Crystal; Symmetry; Case; Method; Remark; Result; measured
CoPd4Ga5; #123; keeping the CoPd4Al5 lattice; PBEsol+DMFT; -; calculated energy band gap 0.00 eV; -
InAl5P3Sb3; P3m1; -1.6% biaxial strain in the (0001) plane; rSCAN; -; density of states within about 0.4 eV of the Fermi energy 0.071 states/eV per atom; -
GaAl2P3; P3m1; +0.8% uniaxial strain along [0001]; GFN1-xTB (tight binding); -; "strain energy 0.471 meV/atom; uniaxial tensile stress (negative in compression) 0.903 GPa"; -
Nb3Fe2Cu; #123; -; PBEsol+SOC; -; magnetic moment per atom 0.31 Bohr magnetons per atom; -
C4H8N2O4; C2/m; -; HSE06+D3; -; volume per atom 9.2 Å³ per atom; volume = 9.35 Å³/atom (diffraction)
SmAsSe; #129; biaxially strained by -3.6% in the (001) plane; PBEsol; -; magnetic moment per atom 1.70 Bohr magnetons per atom; -
TiWNiAl5; #3; -; LAK; doubtful: it includes the strain energy of another functional's geometry; ΔHf -0.27 eV per atom; -
Cd2Sn2HgTe5; P1; -; PBEsol; -; "density ρ 7.604 g/cc; average nearest-neighbor distance 3.011 Å"; -
Pt6NiBi; #123; -; PBEsol; -; magnetic moment per atom 0.16 Bohr magnetons per atom; -
CsRbCdFeH6; #156; -; PBEsol; -; bulk elastic modulus 23 GPa; -
C18H4Cl4P4S4; #2; -; DD-RSH-CAM; doubtful: the cells may differ in a second way, such as a distortion that only some of them made, so their differences needn't come from the stated change; calculated minimum direct band gap 2.462 eV; -
Zr2B3; #63; +2% [001] uniaxial strain; r2SCAN; -; volume per atom 11.7 Å³ per atom; -
MgPtSn; #216; -; r2SCAN; -; "density of states within about 0.2 eV of the Fermi energy 0.412 states/eV per atom; average Fermi velocity 10.01 10⁵ m/s; Hill shear modulus 35.87 GPa; VRH-averaged elastic modulus E 96.35 GPa; C11 147.7 GPa; C12 79.66 GPa"; -
C5H5NO3S; #14; under an applied pressure of 1.5 GPa; PBEsol+D3; -; effective mass of electrons 2.05 mₑ; -
MnRh2Al; #123; -; RPA@PBEsol; doubtful: it includes the strain energy of another functional's geometry; ΔHf -0.74 eV per atom; -
Ir6LiAl5; Cmmm; -; MS-B86bl; doubtful: it includes the strain energy of another functional's geometry; ΔHf -0.90 eV per atom; -
Rh4Ni3PtGe4; #215; under an applied pressure of 6 GPa; HSE06; -; density of states within about 0.4 eV of the Fermi energy 0.336 states/eV per atom; -
Ca3Ta2O3Se4; #173; -; HSE12s; doubtful: the average over energy may be far from the value at the Fermi level itself, and can even change the other way; density of states within about 0.4 eV of the Fermi energy 0.234 states/eV per atom; -
Cr3FeCo4; #139; biaxially strained by -1.5% in the (001) plane; PBEsol+DMFT; -; "maximum PM-phase persistent d-shell moment 0.669 μB; largest instantaneous d-electron local moment 2.013 μB; quasiparticle mass enhancement 1/Z 1.531"; -
Ge5SnS5Se; #156; -; PBEsol; -; "length of lattice vector a 3.824 Å; lattice parameter c 19.34 Å; density ρ 4.890 g/cc; average nearest-neighbor distance 2.614 Å; distance from tin to the closest atom in its first coordination shell 2.724 Å; distance from tin to the furthest atom in its first coordination sphere 2.724 Å"; -
Sr3BiO6; #148; +1% [0001] uniaxial strain; MACE-MPA-0 (machine-learned potential); -; "strain energy 0.453 meV/atom; uniaxial tensile stress (negative in compression) 0.862 GPa"; -
Ag2HgGeTe4; Pmn21; -; MACE-MPA-0 (machine-learned potential); -; volume per atom 33.6 Å³ per atom; -
In2ZnSiO4; #12; -; WC; -; density of states within about 0.2 eV of the Fermi energy 0.034 states/eV per atom; -
body-centered cubic argon; -; -; PBEsol+D3(BJ); -; calculated minimum direct band gap 8.590 eV; Ar (Fm-3m): band gap = 14.16 eV (limit of the j=3/2 exciton series)